Q: What does PET-OMat-S (machine-learned potential) give for ordered Ta0.5Nb0.5WCo4 [P3m1]?
A: The formation energy is -0.08 eV/atom.

Task: estimate the TM result for PdS5 [C2/m].
Answer: formation energy -0.03 eV/atom

Q: What does PET-OMat-S (machine-learned potential) give for A15 Nb3Al [Pm-3n]?
A: The formation energy is -0.18 eV/atom.
Experiment gives it a formation enthalpy of -77 kJ/mol (powder, 298 K, Knudsen effusion vapour pressure).

Task: estimate the optPBE-vdW result for TiRu6Al5 [Cmmm].
Answer: formation energy -0.69 eV/atom

Q: What does r²SCAN give for Ba3Ga2O6 [I4/mmm]?
A: The formation energy is -2.58 eV/atom.

Q: What does GGA-PBEsol give for Na5PO4Te [P4/nmm]?
A: The formation energy is -1.83 eV/atom.

Q: What does SCAN give for GaB4Sb3P2 [R3m] (remark: doubtful: it includes the strain energy of another functional's geometry)?
A: The formation energy is 0.20 eV/atom.

Task: estimate the PET-OMat-S (machine-learned potential) result for Zr2IrPd3Si4 [P-4m2].
Answer: formation energy -0.76 eV/atom

Task: estimate the MACE-MPA-0 (machine-learned potential) result for Au2AsPO8 [P-4].
Answer: formation energy -1.09 eV/atom

Task: estimate the SevenNet-0 (machine-learned potential) result for MgCd2HgTe4 [P3m1] (P3m1 order with 10% unlike pairs).
Answer: formation energy -0.51 eV/atom

Q: What does LDA give for HfZrS2Se2 [P2/m] (remark: doubtful: it includes the strain energy of another functional's geometry)?
A: The formation energy is -1.51 eV/atom.

Task: estimate the PET-OMAD-S (machine-learned potential) result for RbAlBiH [R3m].
Answer: formation energy -0.24 eV/atom